Computed values

Measurements on Rh (Fm-3m) find a volume of 13.75 Å³/atom (diffraction). With r²SCAN, we obtain for Rh [Fm-3m] a V/N of 14 Å³ per atom.
Calculations on a two-dimensional crystal of tin disulfide (+0.75% in-plane biaxial strain) with PBEsol yield an E_vac − E_CBM of 5.2 eV.
With PBE, we obtain for magnesium niobate [P21212, #18] (remark: doubtful: it includes the strain energy of another functional's geometry) a total-energy difference E − E(ordered Pbcn) of 41.14 meV per atom.
With PBE, we obtain for NbFePb2O6 [P4/mmm, #123] (biaxially strained by +0.5% in the (100) plane) a net spin moment of 0.4 μB/atom.